Computed values

With r²SCAN+rVV10, we obtain for Ba₃AsP₂ [P6̄2m] a calculated density of 4.46 g/cm^3, an E_hull (compound itself excluded from the hull) of 24 meV atom⁻¹ and a cohesive energy Ec of 4.06 eV atom⁻¹. With DFT (r2SCAN), we obtain for the (101̄) face of Rb₄HgS₃ [Cc] a surface formation energy of 0.2 J m⁻². With hybrid DFT (HSE06), we obtain for HfVO₄ [C2/m] (remark: the magnetic order is undecided) a maximum local magnetic moment of 0.72 μ_B, a saturation magnetization of 0.00 T and a lowest energy among non-FM spin configurations, referenced to FM of 0.0 meV per magnetic atom. Calculations on HfFeAl [Amm2] with DFT (r2SCAN) yield a compression modulus of 135 GPa. Calculations on the (211) face of CaGdHg₂ [Fm3̄m] with r²SCAN+rVV10 yield a surface formation energy of 1.1 J m⁻². With r²SCAN+U, we obtain for YFeW₂O₈ [P1̄] a mean atomic volume of 12 Å3/atom. Calculations on monoclinic Cr₃Te₄ with DFT (r2SCAN) yield a mean atomic volume of 25 Å3/atom. With hybrid DFT (HSE06), we obtain for Ca₂VO₃ [P3̄m1] a calculated E_gap of 3.1 eV. Calculations on AlCrSbO₆ [P4₂nm] with hybrid DFT (HSE06) yield a maximum local magnetic moment of 1.71 μ_B, a saturation magnetization of 0.00 T and a lowest energy among non-FM spin configurations, referenced to FM of -3 meV per magnetic atom. Calculations on Sc₄H₇ [P4̄3m] with DFT (r2SCAN) yield a magnetic moment of 0.0 μ_B/atom. With DFT (r2SCAN), we obtain for AgMg₂GaTe₄ [I4̄2m] a calculated density of 4.74 g/cm^3, an E_hull (compound itself excluded from the hull) of 14 meV atom⁻¹ and a cohesive energy Ec of 2.96 eV atom⁻¹. Calculations on Na₃OI [Pm3̄m] with DFT (r2SCAN) yield a calculated density of 3.46 g/cm^3, an E_hull (compound itself excluded from the hull) of -1 meV atom⁻¹ and a cohesive energy Ec of 2.89 eV atom⁻¹. Calculations on AlPO₄ [P2₁] with DFT (r2SCAN) yield a mean atomic volume of 15 Å3/atom. Experiment gives AlPO4 (P3121) a volume of 12.89 Å³/atom (diffraction). Calculations on BaPd₂In [Pnma] (temperature: 980, phases: crystal) with DFT (r2SCAN) yield a mean atomic volume of the crystalline phase from first-principles MD at 980 K of 25.69 Å3/atom. Calculations on ZnTiF₆ [Fm3̄m] with the RPA on the bulk modulus (on r²SCAN's orbitals) yield a B0 (RPA) of 92.9 GPa. With DFT (r2SCAN), we obtain for CsTe2S4 [P1] a calculated density of 3.54 g/cm^3 and a cohesive energy Ec of 2.79 eV atom⁻¹. With diffusion Monte Carlo on cohesion (with LDA's fixed nodes), we obtain for Na₂Mg(CO₃)₂ [R3̄] a DMC cohesive energy of 5.28 eV atom⁻¹. Calculations on MgB₄ [Pnma] with AMSET (on r²SCAN's bands) yield an electron mobility in the cell of 80.7 cm²/Vs and a hole mobility (μh) of the cell's absorber of 209.4 cm²/Vs. Calculations on Y₂CTe [P6₃/mmc] with DFT (r2SCAN) yield a magnetic moment of 0.0 μ_B/atom. Calculations on KHS₃ [P2₁] with r²SCAN+rVV10 yield a calculated density of 2.05 g/cm^3, an E_hull (compound itself excluded from the hull) of 26 meV atom⁻¹ and a cohesive energy Ec of 3.03 eV atom⁻¹. With the RPA on a reaction (on r²SCAN's orbitals), we obtain for Zn2GeSiP4 [I-4] a ΔE_rxn (RPA) for loss of Zn(s) of 1.07 eV per Zn atom. With r²SCAN+DMFT at 600 K with a fixed double counting, paramagnetic, we obtain for KV₅Te₈ [C2/m] a DMFT-calculated electronic gap of the paramagnet of 0.0 eV, an equal-time local moment from DMFT of 2.648 μ_B and a DMFT persistent local moment of 2.24 μ_B. Calculations on TaN [P-62m] with DFT (r2SCAN) yield a mean atomic volume of 11 Å3/atom. Measurements on it find a volume of 11.34 Å³/atom (diffraction). Calculations on Ba₂CaSeO₆ [Fm3̄m] with DFT (r2SCAN) yield an E_form of -2.4 eV atom⁻¹.